Simulation summary

We ran r²SCAN+rVV10 on orthorhombic Al4SiC4 [Pnma] and found that its K_0 is 182 GPa. Experiment gives Al4SiC4 (P63mc) a bulk modulus of 182 GPa (powder, 295 K, energy-dispersive synchrotron X-ray diffraction to 6 GPa).